## cobalt (Co) in Fm-3m
DFT-PBEsol results
volume per atom: 11 Å3/atom
lab value: volume = 11.13 Å³/atom (291 K, diffraction)

## Nb1 O6 Sr2 Ti1 in P4/mmm
DFT-PBE results
volume per atom: 13 Å3/atom

## As2 Ga1 In1 in P3m1, ε_biax = -3% in the (10-10) plane
PET-OMat-S (machine-learned potential) results
volume per atom: 26 Å3/atom

## hcp iron
EAM (force field) results
volume per atom: 12 Å3/atom
lab value: Fe (Im-3m): volume = 11.76 Å³/atom (298 K, diffraction)